Simulation summary

[r2SCAN+rVV10] Rb5Pb2Cr4O8 (Cm) (remark: the magnetic order is undecided): max. atomic moment = 2.33 μB, μ_0M_s = 0.21 T, modulus of the electron spin polarization P(E_F) = 99 %, E(lowest non-FM order) − E(FM) = -3 meV per magnetic atom
[GW (G0W0 from r2SCAN)] AuAg2CsTe2 (P1), start: r²SCAN: theoretical VBM–CBM gap = 1.65 eV
[HSE06 hybrid DFT] PbF2 (P4/nmm): theoretical smallest direct gap = 5.33 eV; vs experiment: PbF2 (CaF2 type, Fm-3m): band gap = 5.0 eV (approximate)
[r2SCAN+rVV10] Ru2BaO7 (C2): enthalpy of formation = -1.34 eV per atom
[r2SCAN with independent particles and HSE06's gap, where absorption reaches 1 per μm] SrNaP (P-62m), gap: HSE06, wavelength: 589, thickness: 500: E(α = 1 μm⁻¹) = 2.04 eV
[DFT (PBE)] B6P (R-3m): net spin moment = 0.00 μ_B/atom
[r2SCAN+U] Mn7La2O10 (I-4m2): volume per atom = 13.9 Å³ per atom
[r2SCAN+U] Co2Rb3O5 (P2_1/m): calculated density = 4.06 g/cm^3, E_compound − E_competing phases = 21 meV per atom
[r2SCAN+U+rVV10] WMoBr6 (P-62m): volume per atom = 29.8 Å³ per atom
[r2SCAN meta-GGA] Ga2La (I4_1/amd): volume per atom = 23.8 Å³ per atom; vs experiment: Ga2La (P6/mmm): volume = 23.72 Å³/atom (293 K, diffraction)
[DFT (PBEsol)] Al5AgS8 (F-43m): net spin moment = 0.00 μ_B/atom
[RPBE against the same mixture] Heusler AlPt2Sc, compare: mixture: RPBE energy relative to the mixture of competing phases = 62 meV per atom
[DFT (PBE)] TaMoOs4Ga2 (P4/mmm): calculated density = 16.34 g/cm^3, E_compound − E_competing phases = 130 meV per atom, energy of cohesion = 6.74 eV per atom, N(E_F) = 0.26 per eV per atom
[r2SCAN meta-GGA] Fe2TlSe2 (I4/mmm): net spin moment = 1.40 μ_B/atom
[r2SCAN meta-GGA] Pd2P2O7 (P-31m): calculated density = 4.37 g/cm^3, E_compound − E_competing phases = 111 meV per atom, energy of cohesion = 4.70 eV per atom
[r2SCAN meta-GGA] PdSr2 (Pnma): net spin moment = 0.00 μ_B/atom